Calculated properties

When thio-LISICON Li$_4$GeS$_4$ is calculated with RPBE, the calculated minimum direct band gap is 2.67 eV. As measured, Li4GeS4 (Pnma) has a band gap of 4.13 eV (orthorhombic). We ran optB88-vdW on YbNaS$_2$ [R-3m, #166] (remark: in its own antiferromagnetic order) and found that its net magnetization is 0.00 Bohr magnetons per atom. Experiment gives YbNaS2 (R-3m) a saturation moment per atom of 0.4 μB (in a saturating field, in the basal plane, high-field magnetization). When cubic Laves phase cerium dialuminide is calculated with BEEF-vdW, the net magnetization is 0.38 Bohr magnetons per atom. We ran revTPSS on alpha-iron(III) oxide and found that its volume per atom is 9.9 Å³ per atom. In experiments on it, the volume is 10.04 Å³/atom (diffraction). We ran HSEsol on gallium nitride (GaN) (remark: of the electrons alone, at long wavelengths) and found that its refractive index is 2.26 and its double refraction is 0.0311. When GaN (P63mc) is measured, the refractive index is 2.4 (hexagonal). We ran RPBE on Cu$_2$SrO$_2$ [I4$_1$/amd, #141] and found that its a is 5.669 angstrom and its length of lattice vector c is 9.866 angstrom. In the lab, it shows a = 5.48 Å (single crystal, X-ray diffraction). When Ba5Ta4O15 [P-3m1] is calculated with RPBE, the volume per atom is 15.2 Å³ per atom. When it is measured, the volume is 14.23 Å³/atom (diffraction). We ran HISS on Pr3Ga3Ge2O10S3 [P-62c] (on the r2SCAN structure) (remark: 4f levels left out) and found that its calculated band gap E$_g$ is 5.27 eV. We ran r2SCAN on CrLiGe$_2$O$_6$ [P2$_1$/c, #14] and found that its net magnetization is 0.30 Bohr magnetons per atom. When C15 Al$_2$Sc is calculated with B3LYP, the a is 7.596 angstrom. As measured, Al2Sc (Fd-3m) has a = 7.579 Å (MgCu2 type). When YAG (YAG) [Ia-3d, #230] is calculated with PBE, the NAC-corrected ω$_{max}$ at Γ is 830 cm-1. We ran PBE on SiI4 [Pa-3] and found that its E$_f$ is -0.38 eV atom⁻¹. As measured, it has a formation enthalpy of -199.3 kJ/mol (298 K). When NaCl-type neodymium nitride is calculated with r²SCAN+D3, the a is 5.139 angstrom. As measured, it has a = 5.1 Å (diffraction). We ran vdW-DF-cx on SmCsGeSe$_4$ [P2$_1$2$_1$2$_1$, #19] and found that its E$_f$ is -1.18 eV atom⁻¹. We ran PBE0 on livingstonite (HgSb$_4$S$_8$) and found that its calculated band gap E$_g$ is 2.91 eV. In the lab, HgSb4S8 (C2/c) shows a band gap of 1.68 eV (powder, diffuse reflectance absorption edge). We ran vdW-DF2 on cesium carbonate (Cs$_2$CO$_3$) [P2$_1$/c, #14] and found that its volume per atom is 22.3 Å³ per atom. Experiment gives it a volume of 21.21 Å³/atom (diffraction). We ran r²SCAN+D3 on Fe$_2$LuO$_4$ [R-3m, #166] (remark: D3 may have made this false) and found that its spin moment per Fe atom is 3.54 μB. We ran r²SCAN+D4 on copper iron selenide (CuFeSe$_2$) [P-42m, #111] (remark: in its own antiferromagnetic order) and found that its net magnetization is 0.00 Bohr magnetons per atom. We ran BLYP on triphylite (LFP) (remark: in its own antiferromagnetic order) and found that its net magnetization is 0.00 Bohr magnetons per atom. In the lab, it shows a saturation moment per atom of 0.6286 μB (orthorhombic olivine, single crystal, in a saturating field, 5 K, pulsed-field magnetization). When half-Heusler ZrCoSb [F-43m] is calculated with vdW-DF2, the elastic stiffness constant C$_{33}$ is 211 GPa, the elastic stiffness constant C$_{44}$ is 54.5 GPa and the elastic stiffness constant C$_{66}$ is 54.5 GPa. When monoclinic copper germanium sulfide is calculated with optB86b-vdW, the incompressibility is 78 GPa. We ran optB88-vdW on rocksalt lead selenide (remark: without LO-TO splitting) and found that its maximum zone-center phonon frequency (no LO-TO splitting) is 42 cm-1. Experiment gives it a zone-centre TO phonon of 44 cm⁻¹ (NaCl type, 77 K). When cotunnite-type stannous chloride [Pnma, #62] is calculated with PBE+D3, the volume per atom is 26.1 Å³ per atom. In the lab, it shows a volume of 26.49 Å³/atom (diffraction). When alpha-Bi2O2(SeO3) [Aem2] is calculated with RPBE (remark: it relaxed far from the starting structure; of the electrons alone, at long wavelengths), the refractive index is 2.09 and the double refraction is 0.229.